formula  symmetry  system  theory  remark  result  measured
ZnAlAsS  R3m  (11-20) surface, 7.8 Å film  r²SCAN+rVV10  -  conduction band minimum below the vacuum level 3.6 eV  -
orthorhombic magnesium monosulfide (MgS)  Pmmn, No. 59  neutral V$_{Mg}$ (site 2 of 2), periodic cell with 72 atoms  PBEsol+SOC  -  total spin moment per cell 1.997 μ_B; maximum local spin moment 0.280 μ_B; largest magnitude of the atomic orbital moment μ$_{L}$ 0.007 μ_B  -
monoclinic K$_{2}$ScInO$_{4}$  P2/m, No. 10  -  SevenNet-l3i5 (machine-learned potential)  -  volume 15 Å3/atom  -
orthorhombic RbKC$_{2}$(010) slab  Pnma, No. 62  8.6 Å slab  r²SCAN+D3(BJ)-ATM  -  IP 3.7 eV  -
W4Mo4SeSTe14  P1  -  SCAN+rVV10  doubtful: it includes the strain energy of another functional's geometry  energy of mixing ΔE$_{mix}$ (reference states: W$_{2}$Mo$_{2}$SeTe$_{7}$ and W$_{2}$Mo$_{2}$STe$_{7}$, both in space group Cm) -0.341 meV per atom  -
triclinic In$_{4}$Ga$_{4}$SSe$_{7}$  P1, No. 1  neutral V$_{Ga}$ (site 1 of 4), 32 atoms per supercell, pure elements as reference  HSE06+D3(BJ)  doubtful: it includes the strain energy of another functional's geometry  ΔE$_{f}$ 3.0 eV  -
triclinic Hg$_{2}$B$_{23}$P$_{10}$As$_{10}$Sb$_{5}$  P1, No. 1  middle dopant–dopant configuration  SOGGA  -  calculated energy gap between occupied and unoccupied states 0.000 eV  -
zirconium monotelluride (ZrTe)  -  neutral Zr$_{Te}$ in a sheet, periodic cell with 36 atoms  HSE12s  doubtful  calculated energy gap between occupied and unoccupied states 0.061 eV; total spin moment per cell 2 μ_B  -
Pd6Cu2Ge  C2/m  -  r²SCAN+SOC  -  ΔH$_{f}$ -0.2 eV/atom  -
orthorhombic Ti$_{3}$WMo$_{2}$B$_{4}$  Amm2, No. 38  neutral Mo$_{Ti}$ (12-fold site), periodic cell with 30 atoms  AM05  -  density of electronic states g(E) within roughly 0.4 eV on either side of the Fermi level 0.356 states/eV per atom  -
tetragonal VPd$_{2}$Ag  P4/mmm, No. 123  Cu$_{Pd}$, 1/16 substitution  AM05  -  density of electronic states g(E) within roughly 0.4 eV on either side of the Fermi level 0.851 states/eV per atom  -
orthorhombic CsRbAs$_{3}$  Fmmm, No. 69  -  LDA  -  volume 35 Å3/atom  -
Ti3Pt  Pm-3n  Fe substituting for Ti, 1 in 24  r²SCAN  doubtful: the cells may be in different spin or electronic states, so their differences needn't come from the stated change  substitution energy 0.2 eV  -
CsCl-type CoGa  -  -  WC  -  density of electronic states g(E) within roughly 0.4 eV on either side of the Fermi level 0.628 states/eV per atom  -
tetragonal LaRhNiSi$_{2}$(100) slab  I$\bar{4}$m2, No. 119  4.1 Å slab  PBEsol  -  calculated band gap 0.0 eV  -
Pb4SSeTe2  P2/m, #10  -  GW (G₀W₀@PBEsol)  -  calculated largest energy gap near the Fermi level 0.765 eV; calculated energy gap between occupied and unoccupied states 0.765 eV  -
tetragonal CaMg$_{4}$La$_{5}$(110) slab  P4/mmm, No. 123  5.6 Å slab  HISS  doubtful: it includes the strain energy of another functional's geometry  specific surface energy 0.8 J/m^2  -
orthorhombic silicon(IV) sulfide (SiS$_{2}$)  Pna2$_{1}$, No. 33  -  PET-OMAD-S (machine-learned potential)  -  volume 22 Å3/atom  SiS2 (I-42d): volume = 21.34 Å³/atom (diffraction)
MgNi3  P63/mmc  (0001) surface, 6.2 Å film  SOGGA  doubtful  magnetic moment per atom 0.4 μB/atom  -
hexagonal HfTaB$_{4}$  P6/mmm, No. 191  neutral Ta$_{Hf}$, periodic cell with 54 atoms  r²SCAN  -  avg. 1NN radial relaxation around the defect (+ outward, − inward) -0.010 Å; largest displacement magnitude among host-lattice atoms 0.011 Å  -
cubic lead diselenide (PbSe$_{2}$)  Pa$\bar{3}$, No. 205  (110)-oriented surface, 5.1 Å slab  HSE12  -  IP 5.2 eV  -
monoclinic GaAl$_{7}$N$_{7}$As  Pm, No. 6  -  r²SCAN0  doubtful  calculated largest energy gap near the Fermi level 1.637 eV  -
Ni7SiAl8  Fd-3m  far pair  TM  -  density of electronic states g(E) within roughly 0.4 eV on either side of the Fermi level 0.341 states/eV per atom  -
tetragonal Ru$_{3}$IrCu$_{2}$Al$_{6}$  P4/mmm, No. 123  neutral V$_{Ir}$, periodic cell with 48 atoms  PBEsol  -  density of electronic states g(E) within roughly 0.4 eV on either side of the Fermi level 0.482 states/eV per atom  -